Calculated properties

Q: What does DFT (r2SCAN) give for tetragonal Y2PbS (I41/amd)?
A: The V/N is 26.4 Å^3/atom.

Q: What does HSE06+D3 give for tetragonal Cd4Te2SeS (I-42m)?
A: The V/N is 29.6 Å^3/atom.

Task: estimate the r²SCAN+rVV10 result for CuCd16Zn16Te32 (I-4m2) (no spin).
Answer: V/N 31.0 Å^3/atom

Q: What does HSE06+D3 give for cubic Er3Cu3Sb4 (I-43d)?
A: The V/N is 20.1 Å^3/atom.

Task: estimate the DFT (r2SCAN) result for orthorhombic SrSnO3 (Pnma).
Answer: V/N 13.3 Å^3/atom
In the lab, it shows a volume of 13.13 Å³/atom (diffraction).

Q: What does rev-vdW-DF2 give for cubic MoSi15F64 (P-43m)?
A: The V/N is 16.1 Å^3/atom.

Q: What does DFT (r2SCAN) give for trigonal Ca2Ac (P-3m1)?
A: The V/N is 43.8 Å^3/atom.

Task: estimate the DFT (r2SCAN) result for bct In (no spin).
Answer: V/N 26.3 Å^3/atom
Experiment gives In (I4/mmm) a volume of 25.49 Å³/atom (diffraction).

Task: estimate the r²SCAN+rVV10 result for cubic Tb32AgPo31 (Pm-3m).
Answer: V/N 31.3 Å^3/atom

Q: What does r²SCAN+rVV10 give for InSbSe (C2/m)?
A: The V/N is 31.5 Å^3/atom.

Task: estimate the r²SCAN+rVV10 result for orthorhombic Sr2WO5 (Pnma).
Answer: V/N 13.5 Å^3/atom

Task: estimate the DFT (r2SCAN) result for cubic TiNiZn2 (Fm-3m).
Answer: V/N 13.1 Å^3/atom

Q: What does r²SCAN+rVV10 give for CdI2-type MgI2 (P-3m1)?
A: The V/N is 34.3 Å^3/atom.
In experiments on it, the volume is 34.18 Å³/atom (150 K, diffraction).

Q: What does DFT (r2SCAN) give for Mg4Rh3Zn (I4/mmm)?
A: The V/N is 15.1 Å^3/atom.

Task: estimate the r²SCAN+rVV10 result for antifluorite Rb2S (Fm-3m).
Answer: V/N 38.1 Å^3/atom
In experiments on Rb2S (Fm-3m), the volume is 37.31 Å³/atom (diffraction).

Q: What does DFT (r2SCAN) give for La3VSi6O18 (P1)?
A: The V/N is 13.7 Å^3/atom.

Q: What does DFT (r2SCAN) give for rhombohedral Fe3GaN (R-3m)?
A: The V/N is 11.1 Å^3/atom.

Task: estimate the r²SCAN+rVV10 result for monoclinic Mg3VIn8Sn4As16 (Cm).
Answer: V/N 27.6 Å^3/atom

Q: What does r²SCAN+rVV10 give for tetragonal Mg5Hf3 (P4/mmm)?
A: The V/N is 22.2 Å^3/atom.

Q: What does DFT (r2SCAN) give for SrPdTeO6 (P312)?
A: The V/N is 14.1 Å^3/atom.

Task: estimate the DFT (r2SCAN) result for orthorhombic YFe2Co2B (Cmmm).
Answer: V/N 12.9 Å^3/atom

Task: estimate the r²SCAN+rVV10 result for hexagonal Sc6ZnTe2 (P-62m).
Answer: V/N 22.1 Å^3/atom

Q: What does DFT (r2SCAN) give for inverse spinel Zn2SnO4 (Imma)?
A: The V/N is 11.6 Å^3/atom.

Task: estimate the r²SCAN+rVV10 result for gamma-GaSe.
Answer: V/N 24.6 Å^3/atom
Experimentally, GaSe (P63/mmc) has a volume of 24.24 Å³/atom (diffraction).

Q: What does DFT (r2SCAN) give for rhombohedral CaSbO3 (R3)?
A: The V/N is 14.4 Å^3/atom.

Q: What does DFT (r2SCAN) give for V3W3Si2 (R32)?
A: The V/N is 13.7 Å^3/atom.

Q: What does HSE06+D3 give for kochkarite (PbBi4Te7) (P-3m1)?
A: The V/N is 32.4 Å^3/atom.

Task: estimate the PBE0 result for trigonal Ba17Ca9SnO27 (P3m1).
Answer: V/N 18.5 Å^3/atom

Q: What does DFT (r2SCAN) give for TlAg2GaSe4 (I-4)?
A: The V/N is 27.0 Å^3/atom.

Q: What does r²SCAN+rVV10 give for tetragonal Dy5Ni2Sb (I4/mcm)?
A: The V/N is 23.6 Å^3/atom.

Q: What does HSE06+D3 give for Pb9TiO11 (P4)?
A: The V/N is 17.6 Å^3/atom.

Q: What does DFT (r2SCAN) give for cubic PtGaGe (F-43m)?
A: The V/N is 17.7 Å^3/atom.